Simulation summary

We ran DFT-LDA on MnHfH6 (space group R-3m, #166) and found that its average DOS within approximately ±0.2 eV of the Fermi level is 0.329 states/eV per atom, its electron spin polarization in an energy window around EF is -93.50 % and its maximum site-projected spin moment is 1.078 μB.

We ran PET-OMAD-S (machine-learned potential) on stishovite (silica) (space group P4_2/mnm, #136) and found that its volume is 7.9 Å³ per atom. When it is measured, the volume is 7.75 Å³/atom (diffraction).

We ran hybrid DFT (HSE06) on InB3P4 (space group Cm) and found that its volume is 14.5 Å³ per atom.

When ordered W0.5Mo0.5O2 (space group R3m, #160) is calculated with rVV10, the B0 is 108 GPa.

We ran DFT (PBEsol) on ordered Rb0.5Na0.5ZnAs (space group P-3m1, #164) and found that its B0 is 36 GPa.

When Na2AlGaS4 (space group I-4) is calculated with PET-OMat-S (machine-learned potential), the lowest zone-centre optic mode frequency (negative when imaginary) is 90.62 cm-1.

When LaPdCuGa (space group R3m, #160) is calculated with DFT (PBEsol), the orientationally averaged ρλ figure of merit is 12.34 10⁻¹⁶ Ω m², the bulk resistivity × MFP, basal plane is 9.474 10⁻¹⁶ Ω m², the ρλ figure of merit for c-axis transport is 31.21 10⁻¹⁶ Ω m², the Poisson's ratio (Voigt–Reuss–Hill average) is 0.349, the vL (polycrystal) is 3.872 km/s and the transverse wave speed cT in a polycrystalline solid is 1.865 km/s.

When chalcopyrite AgFeSe2 (space group I-42d) is calculated with hybrid DFT (HSE06), the mass density is 5.417 g/cm3, the mean distance to the closest neighbouring atom is 2.462 Å, the unit-cell parameter a is 5.965 Å, the length of lattice vector c is 11.08 Å and the ⟨d⟩ from the Se site to its 2 NNs is 2.393 Å.